Computed values

delafossite CoPdO2 (R-3m) by r2SCAN0 -> bulk modulus 247 GPa [measured: bulk modulus 224 GPa (3-layer polytype, powder, high-pressure XRD to 10 GPa)]